Calculated properties

Tc₄Cu₃AcO₁₂ (space group No. 204) by r2SCAN -> formation energy from the elements -1.66 eV atom⁻¹
Be₂BaN₂ (space group No. 140) by r2SCAN+rVV10 -> formation energy from the elements -1.20 eV atom⁻¹
ZrRb₂F₆ (space group No. 164) by r2SCAN+U -> formation energy from the elements -3.69 eV atom⁻¹
BiEuBa₂O₆ (space group No. 2) by r2SCAN+rVV10 -> formation energy from the elements -2.56 eV atom⁻¹
cubic perovskite BaSiO₃ by r2SCAN -> formation energy from the elements -2.72 eV atom⁻¹ [measured: BaSiO3 (P212121): formation enthalpy -1628 kJ/mol (298 K, calorimetry)]
cubic Ag2O (space group Pn-3m) by r2SCAN -> formation energy from the elements -0.15 eV atom⁻¹ [measured: formation enthalpy -31.05 kJ/mol (298.15 K)]
Pb₂Nb₂Zr₂C₃ (space group No. 164) by r2SCAN -> formation energy from the elements -0.60 eV atom⁻¹
Mg₅BaAs₄ (space group No. 119) by HSEsol -> formation energy from the elements -0.87 eV atom⁻¹
Ag₂Rb₃Cl₇ (space group No. 139) by r2SCAN+rVV10 -> formation energy from the elements -1.52 eV atom⁻¹
AlPbF₅ (space group No. 65) by r2SCAN+rVV10 -> formation energy from the elements -3.24 eV atom⁻¹
ErNbO4 (space group C2/c) by HSE06 -> formation energy from the elements -3.32 eV atom⁻¹
Ni₈HfCeB₂ (space group No. 191) by r2SCAN -> formation energy from the elements -0.45 eV atom⁻¹
BePt₂Ti₃ (space group No. 11) by r2SCAN+rVV10 -> formation energy from the elements -0.73 eV atom⁻¹
Na2Li2SrP2 (space group R-3m) by LAK -> formation energy from the elements -0.80 eV atom⁻¹
Mg₃SbAs (space group No. 186) by r2SCAN+rVV10 -> formation energy from the elements -0.62 eV atom⁻¹
GeI₂ (space group No. 227) by r2SCAN -> formation energy from the elements -0.31 eV atom⁻¹ [measured: GeI2 (P-3m1): formation enthalpy -77.83 kJ/mol (powder, 298 K, solution calorimetry)]
Pb₃Sr (space group No. 166) by r2SCAN -> formation energy from the elements -0.42 eV atom⁻¹
PbBa₂Li₄O₆ (space group No. 11) by r2SCAN -> formation energy from the elements -2.00 eV atom⁻¹
ordered CsMg₀.₅Hg₀.₅F₃ (space group No. 225) by HSEsol -> formation energy from the elements -2.74 eV atom⁻¹
Ti₃Sb (space group No. 221) by r2SCAN -> formation energy from the elements -0.40 eV atom⁻¹
VFeNa₂O₄ (space group No. 10) by r2SCAN+U -> formation energy from the elements -2.07 eV atom⁻¹
CoVTa₂ (space group No. 225) by r2SCAN -> formation energy from the elements -0.07 eV atom⁻¹
VPaF₆ (space group No. 225) by r2SCAN+U -> formation energy from the elements -3.69 eV atom⁻¹
CeCo2Ni2Al (space group Cmmm) by r2SCAN -> formation energy from the elements -0.28 eV atom⁻¹